First-principles data

Ag4SnSb (space group P4/mmm), (110) plane strained biaxially by +0.5%; PBEsol; min. optical phonon freq. at Γ (imag. as negative): 45.37 cm-1
ordered Cs0.5K0.5CaP (space group P4mm); PBEsol; min. optical phonon freq. at Γ (imag. as negative): 49.91 cm-1; average electronic part of the relative permittivity: 5.834; polarization-averaged long-wavelength refractive index: 2.415
ZrRh2Au (space group P4/mmm), lattice parameters set to ZrRh2Cu values; HSE06; min. optical phonon freq. at Γ (imag. as negative): 140.6 cm-1
CdIn2S4 (space group I-42m); r2SCAN; min. optical phonon freq. at Γ (imag. as negative): 67.50 cm-1; average electronic part of the relative permittivity: 5.411; polarization-averaged long-wavelength refractive index: 2.326 [measured: CdIn2S4 (Fd-3m): refractive index = 2.55; CdIn2S4 (Fd-3m): electronic permittivity = 6.5]